Calculated properties

formula; space group; functional; result; measured
ScZr4B4C3; P-3m1; r²SCAN; "fully quasi-harmonic mean linear thermal expansivity at T = 300 K computed with r2SCAN 5.8 ppm/°C; fraction of the positive contribution to thermal expansion canceled by modes with negative Grüneisen parameters at 300 K (r2SCAN) 0.00 %"; -
rutile GeO2; -; r²SCAN; "fully quasi-harmonic mean linear thermal expansivity at T = 300 K computed with r2SCAN 5.4 ppm/°C; fraction of the positive contribution to thermal expansion canceled by modes with negative Grüneisen parameters at 300 K (r2SCAN) 1 %; ratio of lattice thermal conductivity to coefficient of linear thermal expansion at 300 K (r2SCAN) 8.83 MW/m"; linear thermal expansion coefficient = 4.51 10⁻⁶/K (tetragonal, 300 K, directional average)
BeSeO4; I-4; r²SCAN+rVV10; "fully quasi-harmonic mean linear thermal expansivity at T = 300 K computed with r2SCAN 12.0 ppm/°C; fraction of the positive contribution to thermal expansion canceled by modes with negative Grüneisen parameters at 300 K (r2SCAN) 0.00 %; minimum principal CTE α_min at 300 K (r2SCAN) -3.0 ppm/°C; maximum coefficient of linear thermal expansion in any direction at 300 K (r2SCAN) 19.1 ppm/°C"; -
TbB3O6; Pbcn; r²SCAN; "fully quasi-harmonic mean linear thermal expansivity at T = 300 K computed with r2SCAN 6.0 ppm/°C; fraction of the positive contribution to thermal expansion canceled by modes with negative Grüneisen parameters at 300 K (r2SCAN) 0.00 %; minimum principal CTE α_min at 300 K (r2SCAN) 1.2 ppm/°C; maximum coefficient of linear thermal expansion in any direction at 300 K (r2SCAN) 11.6 ppm/°C; thermal expansion coefficient along the axis of lowest expansion at 300 K calculated with r2SCAN 1.2 ppm/°C"; -
Hf6Fe23; Fm-3m; r²SCAN; "fully quasi-harmonic mean linear thermal expansivity at T = 300 K computed with r2SCAN 9.6 ppm/°C; fraction of the positive contribution to thermal expansion canceled by modes with negative Grüneisen parameters at 300 K (r2SCAN) 0.00 %"; -
YBO3; #167; r²SCAN; "fully quasi-harmonic mean linear thermal expansivity at T = 300 K computed with r2SCAN 2.4 ppm/°C; fraction of the positive contribution to thermal expansion canceled by modes with negative Grüneisen parameters at 300 K (r2SCAN) 44 %; ratio of lattice thermal conductivity to coefficient of linear thermal expansion at 300 K (r2SCAN) 2.70 MW/m"; -
TaNiGa; #216; r²SCAN; "fully quasi-harmonic mean linear thermal expansivity at T = 300 K computed with r2SCAN 7.0 ppm/°C; fraction of the positive contribution to thermal expansion canceled by modes with negative Grüneisen parameters at 300 K (r2SCAN) 0.00 %"; -
ScSbO4; #65; r²SCAN; "fully quasi-harmonic mean linear thermal expansivity at T = 300 K computed with r2SCAN 4.2 ppm/°C; fraction of the positive contribution to thermal expansion canceled by modes with negative Grüneisen parameters at 300 K (r2SCAN) 12 %; ratio of lattice thermal conductivity to coefficient of linear thermal expansion at 300 K (r2SCAN) 8.14 MW/m"; -
Lu3Au3Bi4; #220; r²SCAN; "fully quasi-harmonic mean linear thermal expansivity at T = 300 K computed with r2SCAN 17.1 ppm/°C; fraction of the positive contribution to thermal expansion canceled by modes with negative Grüneisen parameters at 300 K (r2SCAN) 0.00 %"; -
V4Mn3Al; #160; r²SCAN; "fully quasi-harmonic mean linear thermal expansivity at T = 300 K computed with r2SCAN 14.4 ppm/°C; fraction of the positive contribution to thermal expansion canceled by modes with negative Grüneisen parameters at 300 K (r2SCAN) 0.00 %"; -
ZrSn2O6; Cmmm; r²SCAN; "fully quasi-harmonic mean linear thermal expansivity at T = 300 K computed with r2SCAN 3.2 ppm/°C; fraction of the positive contribution to thermal expansion canceled by modes with negative Grüneisen parameters at 300 K (r2SCAN) 21 %; ratio of lattice thermal conductivity to coefficient of linear thermal expansion at 300 K (r2SCAN) 7.80 MW/m"; -
calcite LuBO3; #167; r²SCAN; "fully quasi-harmonic mean linear thermal expansivity at T = 300 K computed with r2SCAN 3.5 ppm/°C; fraction of the positive contribution to thermal expansion canceled by modes with negative Grüneisen parameters at 300 K (r2SCAN) 14 %; adiabatic-to-isothermal elastic relaxation strength at 300 K with the r2SCAN meta-GGA 2.09 parts per thousand"; linear thermal expansion coefficient = 13 10⁻⁶/K (calcite, along c)
CaPd3O6; #65; r²SCAN; "fully quasi-harmonic mean linear thermal expansivity at T = 300 K computed with r2SCAN 6.6 ppm/°C; fraction of the positive contribution to thermal expansion canceled by modes with negative Grüneisen parameters at 300 K (r2SCAN) 1 %; ratio of lattice thermal conductivity to coefficient of linear thermal expansion at 300 K (r2SCAN) 6.32 MW/m"; -
ScAlO3; #12; r²SCAN; "fully quasi-harmonic mean linear thermal expansivity at T = 300 K computed with r2SCAN 4.5 ppm/°C; fraction of the positive contribution to thermal expansion canceled by modes with negative Grüneisen parameters at 300 K (r2SCAN) 2 %"; ScAlO3 (Pnma): linear thermal expansion coefficient = 9 10⁻⁶/K (283 to 1373 K, high-temperature X-ray powder diffraction)
HfCu; #129; r²SCAN; "fully quasi-harmonic mean linear thermal expansivity at T = 300 K computed with r2SCAN 10.1 ppm/°C; fraction of the positive contribution to thermal expansion canceled by modes with negative Grüneisen parameters at 300 K (r2SCAN) 0.00 %; thermal stress coefficient on Si (CTE from r2SCAN) 1.56 MPa/K"; -
Ge3N4; #159; r²SCAN; "fully quasi-harmonic mean linear thermal expansivity at T = 300 K computed with r2SCAN 1.8 ppm/°C; fraction of the positive contribution to thermal expansion canceled by modes with negative Grüneisen parameters at 300 K (r2SCAN) 13 %; ratio of lattice thermal conductivity to coefficient of linear thermal expansion at 300 K (r2SCAN) 25.00 MW/m"; -
CaO2; C2/c; r²SCAN; "fully quasi-harmonic mean linear thermal expansivity at T = 300 K computed with r2SCAN 14.1 ppm/°C; fraction of the positive contribution to thermal expansion canceled by modes with negative Grüneisen parameters at 300 K (r2SCAN) 0.00 %; mean linear CTE mismatch with 17 × 10⁻⁶/K at 300 K (r2SCAN) 3.8 ppm/°C"; -
LuCuO2; #166; r²SCAN; "fully quasi-harmonic mean linear thermal expansivity at T = 300 K computed with r2SCAN 2.0 ppm/°C; fraction of the positive contribution to thermal expansion canceled by modes with negative Grüneisen parameters at 300 K (r2SCAN) 62 %; minimum principal CTE α_min at 300 K (r2SCAN) -1.2 ppm/°C; maximum coefficient of linear thermal expansion in any direction at 300 K (r2SCAN) 3.6 ppm/°C"; -
BaLa4Si3O13; #173; r²SCAN; "fully quasi-harmonic mean linear thermal expansivity at T = 300 K computed with r2SCAN 8.4 ppm/°C; fraction of the positive contribution to thermal expansion canceled by modes with negative Grüneisen parameters at 300 K (r2SCAN) 0.00 %"; -
Ag9Zn2Si2; #217; r²SCAN; "fully quasi-harmonic mean linear thermal expansivity at T = 300 K computed with r2SCAN 27.5 ppm/°C; fraction of the positive contribution to thermal expansion canceled by modes with negative Grüneisen parameters at 300 K (r2SCAN) 0.00 %; mean linear CTE mismatch with 21 × 10⁻⁶/K at 300 K (r2SCAN) 1.5 ppm/°C"; -
D011 NiAl3; -; r²SCAN; "fully quasi-harmonic mean linear thermal expansivity at T = 300 K computed with r2SCAN 12.2 ppm/°C; fraction of the positive contribution to thermal expansion canceled by modes with negative Grüneisen parameters at 300 K (r2SCAN) 0.00 %; Eα² at 300 K (Young's modulus E, mean linear CTE α from r2SCAN) 24.7 J/(m³ K²)"; -
LiNi3; #221; r²SCAN; "fully quasi-harmonic mean linear thermal expansivity at T = 300 K computed with r2SCAN 15.5 ppm/°C; fraction of the positive contribution to thermal expansion canceled by modes with negative Grüneisen parameters at 300 K (r2SCAN) 0.00 %; Eα² at 300 K (Young's modulus E, mean linear CTE α from r2SCAN) 33.0 J/(m³ K²)"; -
Be2GeO4; #122; r²SCAN; "fully quasi-harmonic mean linear thermal expansivity at T = 300 K computed with r2SCAN 4.1 ppm/°C; fraction of the positive contribution to thermal expansion canceled by modes with negative Grüneisen parameters at 300 K (r2SCAN) 2 %; ratio of lattice thermal conductivity to coefficient of linear thermal expansion at 300 K (r2SCAN) 12.43 MW/m"; -
TbReCo; #63; r²SCAN; "fully quasi-harmonic mean linear thermal expansivity at T = 300 K computed with r2SCAN 8.7 ppm/°C; fraction of the positive contribution to thermal expansion canceled by modes with negative Grüneisen parameters at 300 K (r2SCAN) 0.00 %; thermal stress coefficient on Si (CTE from r2SCAN) 1.25 MPa/K"; -